Calculated properties

A (102)-oriented surface of PrCdAsO in P4/nmm was studied in HSE06, as a correction to r²SCAN+rVV10 (remark: 4f levels left out), where its IP (HSE06) equals 4.24 eV and its EA (HSE06, most stable surface) equals 2.35 eV.
Within HSE06, as a correction to r²SCAN+rVV10, a (110)-oriented surface of rutile SnO₂ is found to have an IP (HSE06) of 9.21 eV and an EA (HSE06, most stable surface) of 6.29 eV. In the lab, SnO2 (P42/mnm) shows an electron affinity of 4.8 eV. In the lab, SnO2 (rutile, P42/mnm) shows an ionisation energy of 8.5 eV.
Within HSE06, as a correction to r²SCAN+rVV10, a (111̄)-oriented surface of Sr₂NdRuO₆ in C2/m (remark: from the mean of two faces 0.7 eV apart; about 1.4 eV more on a face of like energy; 4f levels left out) is found to have an IP (HSE06) of 4.98 eV and an electron affinity (EA) from the HSE06 hybrid functional of 2.52 eV.
A (110)-oriented surface of Ca₅Al₂Sb₆ in Pbam was studied in HSE06, as a correction to r²SCAN+rVV10 (remark: about 0.6 eV less on a face of like energy), where its IP (HSE06) equals 4.72 eV and its EA (HSE06, most stable surface) equals 4.12 eV.
A (201̄)-oriented surface of Hg₅Br₂ in C2/c was studied in HSE06, as a correction to r²SCAN+rVV10, where its IP (HSE06) equals 5.29 eV and its electron affinity (EA) from the HSE06 hybrid functional equals 4.31 eV.
The (110) surface of ZnFeCrO4 in Imma was studied in HSE06, as a correction to r²SCAN+rVV10, where its IP (HSE06) equals 6.02 eV and its EA (HSE06, most stable surface) equals 3.42 eV.
Within HSE06, as a correction to r²SCAN+rVV10, a (102̄)-oriented surface of Cd₂TeI₃ in P2₁/c (against: TiO2) is found to have an IP (HSE06) of 6.93 eV and an electron affinity (EA) from the HSE06 hybrid functional of 4.19 eV.
A (100)-oriented surface of Cu₂BeGeTe₄ in I4̄ was studied in HSE06, as a correction to r²SCAN+rVV10, where its IP (HSE06) equals 4.92 eV and its electron affinity (EA) from the HSE06 hybrid functional equals 4.24 eV.
Within HSE06, as a correction to r²SCAN+rVV10, a (100)-oriented surface of pyrite RuS₂ in Pa3̄ is found to have an IP (HSE06) of 5.96 eV and an electron affinity (EA) from the HSE06 hybrid functional of 4.09 eV.
Within HSE06, as a correction to r²SCAN+U+rVV10, a (112̄)-oriented surface of Y₅W₂O₁₂ in C2/m (remark: the crystal distorts in a learned potential) is found to have an IP (HSE06) of 4.09 eV and an EA (HSE06, most stable surface) of 2.71 eV.
A (0001)-oriented surface of InSiTe₃ in R3̄ was studied in HSE06, as a correction to r²SCAN+rVV10, where its IP (HSE06) equals 5.71 eV and its electron affinity (EA) from the HSE06 hybrid functional equals 4.38 eV.
A (201̄)-oriented surface of MnMo₂Te₄ in C2/m was studied in HSE06, as a correction to r²SCAN+rVV10, where its IP (HSE06) equals 4.86 eV and its EA (HSE06, most stable surface) equals 4.00 eV.
Within HSE06, as a correction to r²SCAN+rVV10, a (001)-oriented surface of AgAl₃As₂Te₂ in P4̄m2 is found to have an IP (HSE06) of 4.62 eV and an EA (HSE06, most stable surface) of 3.15 eV.
Within HSE06, as a correction to r²SCAN, a (221)-oriented surface of Cu₂CdGeTe₃Se in Cm is found to have an IP (HSE06) of 5.32 eV and an electron affinity (EA) from the HSE06 hybrid functional of 4.59 eV.
Within HSE06, as a correction to r²SCAN+rVV10, the (110) surface of Y3Si6N11 in P4bm (atoms: as cut) (remark: from the mean of two faces 1.8 eV apart) is found to have an IP (HSE06) of 5.71 eV and an electron affinity (EA) from the HSE06 hybrid functional of 1.42 eV.
The (001) surface of ZrOTe in P4/nmm was studied in HSE06, as a correction to r²SCAN+rVV10, where its IP (HSE06) equals 5.65 eV and its electron affinity (EA) from the HSE06 hybrid functional equals 4.34 eV.
Within HSE06, as a correction to r²SCAN+rVV10, a (001)-oriented surface of BiGaO₃ in Pcca is found to have an IP (HSE06) of 7.06 eV and an electron affinity (EA) from the HSE06 hybrid functional of 3.93 eV.
A (111)-oriented surface of Ca₂GdRuO₆ in C2/m was studied in HSE06, as a correction to r²SCAN+rVV10 (remark: about 1.1 eV less on a face of like energy), where its IP (HSE06) equals 6.10 eV and its electron affinity (EA) from the HSE06 hybrid functional equals 3.72 eV.
A (110)-oriented surface of MgBeSi₂P₄ in I4̄ was studied in HSE06, as a correction to r²SCAN+rVV10 (remark: from the mean of two faces 0.8 eV apart), where its IP (HSE06) equals 5.95 eV and its electron affinity (EA) from the HSE06 hybrid functional equals 3.99 eV.
A (021)-oriented surface of M-type YTaO₄ (against: SiC) was studied in HSE06, as a correction to r²SCAN, where its IP (HSE06) equals 7.89 eV and its electron affinity (EA) from the HSE06 hybrid functional equals 2.18 eV.
The (110) surface of HgCd3Se4 in P-43m was studied in HSE06, as a correction to r²SCAN+rVV10, where its IP (HSE06) equals 6.12 eV and its EA (HSE06, most stable surface) equals 5.00 eV.
Within HSE06, as a correction to r²SCAN+rVV10, a (112̄0)-oriented surface of ZnHfN₂ in P3m1 (remark: a learned potential puts a cut that couldn't be used 0.16 J/m² lower) is found to have an IP (HSE06) of 4.66 eV and an EA (HSE06, most stable surface) of 1.29 eV.
Within HSE06, as a correction to r²SCAN+rVV10, a (110)-oriented surface of Rb₂MgO₂ in Ibam is found to have an IP (HSE06) of 2.11 eV and an electron affinity (EA) from the HSE06 hybrid functional of -2.00 eV.
A (010)-oriented surface of wurtz-stannite Li₂CdSnS₄ was studied in HSE06, as a correction to r²SCAN+rVV10, where its IP (HSE06) equals 6.73 eV and its electron affinity (EA) from the HSE06 hybrid functional equals 3.63 eV.
The (0001) surface of MoTe2 in P63/mmc was studied in HSE06, as a correction to r²SCAN+rVV10, where its IP (HSE06) equals 4.82 eV and its EA (HSE06, most stable surface) equals 3.94 eV. Experiment gives it an ionisation energy of 4.9 eV ((0001) face, photoemission). Experiment gives MoTe2 (P63/mmc) an electron affinity of 4.14 eV (film, 5.6 nm, UPS valence edge combined with the Tauc gap).
The (101) surface of Cu2GaAlSe4 in I-4 was studied in HSE06, as a correction to r²SCAN+rVV10, where its IP (HSE06) equals 5.73 eV and its EA (HSE06, most stable surface) equals 3.90 eV.
A (110)-oriented surface of ZnGa₂SiAs₄ in I4̄2m was studied in HSE06, as a correction to r²SCAN+rVV10, where its IP (HSE06) equals 5.38 eV and its EA (HSE06, most stable surface) equals 3.66 eV.
The (100) surface of Zn2TeSe in P-4m2 was studied in HSE06, as a correction to r²SCAN+rVV10, where its IP (HSE06) equals 5.78 eV and its EA (HSE06, most stable surface) equals 3.74 eV.
The (0001) surface of HgP in R-3m was studied in HSE06, as a correction to r²SCAN+rVV10, where its IP (HSE06) equals 4.84 eV and its EA (HSE06, most stable surface) equals 4.52 eV.
Within HSE06, as a correction to r²SCAN+rVV10, a (011̄2)-oriented surface of CdCN₂ in R3̄m is found to have an IP (HSE06) of 5.71 eV and an EA (HSE06, most stable surface) of 2.03 eV.
A (0001)-oriented surface of RbSrCl₃ in R3̄ (atoms: as cut) was studied in HSE06, as a correction to r²SCAN, where its IP (HSE06) equals 6.22 eV and its electron affinity (EA) from the HSE06 hybrid functional equals -0.35 eV.
The (100) surface of Ag2SiSe2S in Cmc21 was studied in HSE06, as a correction to r²SCAN+rVV10, where its IP (HSE06) equals 5.83 eV and its electron affinity (EA) from the HSE06 hybrid functional equals 4.11 eV.